Calculated properties

Ge / GGA-PBE / atomic volume 23.8 Å³/atom; vs experiment: volume = 22.63 Å³/atom (diffraction)
TiGeSiO6 (P2, monoclinic) / GGA-PBEsol / atomic volume 16.7 Å³/atom
Bi5SbSe6 (P3m1) / PBE+D3(BJ) / atomic volume 28.7 Å³/atom
ordered Sn0.5Ge0.5Te (C2/m, monoclinic) / PET-MAD-S 1.6 (machine-learned potential) / atomic volume 29.8 Å³/atom
CdTe, uniaxial [110] strain of +1.2% / bond-order (force field) / atomic volume 34.2 Å³/atom; vs experiment: unstrained CdTe (F-43m): volume = 34.01 Å³/atom (diffraction)
AgAl5Se8 (F-43m), -1.5% biaxial strain in the (001) plane / GGA-PBE / atomic volume 22.3 Å³/atom
HfTi2TaO8 (Cmmm) / GGA-PBEsol / atomic volume 11.3 Å³/atom
CsRbHfF6 (P3m1) / GGA-PBE / atomic volume 19.9 Å³/atom
ordered Ga0.5Al0.5N (P3m1, trigonal), biaxial ε_∥ = +4.5%, (0001) plane / CHGNet 0.3.0 (machine-learned potential) / atomic volume 11.7 Å³/atom
C15 ZrW2 / PW91 / atomic volume 18.7 Å³/atom; vs experiment: volume = 18.40 Å³/atom (diffraction)
CO2 (P6222, hexagonal) / GGA-PBE / atomic volume 8.2 Å³/atom; vs experiment: CO2 (Pa-3): volume = 14.82 Å³/atom (150 K, diffraction)
Al6C5 (C2/m, monoclinic) / GGA-PBEsol / atomic volume 10.6 Å³/atom
Ga2AlP2As (P3m1, trigonal) / MS2 / atomic volume 21.4 Å³/atom
ScPb2SbO6 (P4/mmm), +1.2% biaxial strain in the (100) plane / GGA-PBE / atomic volume 14.0 Å³/atom
Fe (I4/mmm), -2.4% biaxial strain in the (110) plane / GGA-PBE / atomic volume 10.5 Å³/atom; vs experiment: unstrained Fe (Im-3m): volume = 11.84 Å³/atom (diffraction)
ordered Hf0.75Zr0.25O2 (Pmm2, orthorhombic), biaxial ε_∥ = +3%, (010) plane / GGA-PBEsol / atomic volume 11.4 Å³/atom
In2Al3NP4 (R3m, rhombohedral) / DFT-LDA / atomic volume 19.8 Å³/atom
moissanite-6H (SiC), P = 12 GPa, initial structure P63mc, form 2 / Vashishta (force field) / atomic volume 9.8 Å³/atom; vs experiment: SiC (6-layer polytype, P63mc) at ambient pressure: volume = 10.36 Å³/atom (diffraction)
CdZnSiO4 (Pmc21, orthorhombic), external pressure of 4 GPa / SevenNet-0 (machine-learned potential) / atomic volume 10.1 Å³/atom
Zn2SiO4 phase II / GGA-PBEsol / atomic volume 11.2 Å³/atom; vs experiment: Zn2SiO4 (R-3): volume = 12.52 Å³/atom (diffraction)
Sn5MgO6 (P4mm, tetragonal), external pressure of 6 GPa / PET-MAD-S 1.6+D3(BJ) (machine-learned potential) / atomic volume 14.9 Å³/atom
CoNi3Ge4 (Pm, monoclinic), biaxial ε_∥ = -1.2%, (001) plane / GGA-PBEsol / atomic volume 12.9 Å³/atom
ordered Cd0.8Hg0.2Te (Imm2, orthorhombic), uniaxial [100] strain of +0.5% / Stillinger-Weber (force field) / atomic volume 34.0 Å³/atom
LiAsCr4O8 (I-4m2, tetragonal), biaxial ε_∥ = +1%, (001) plane / PET-OMat-S (machine-learned potential) / atomic volume 11.3 Å³/atom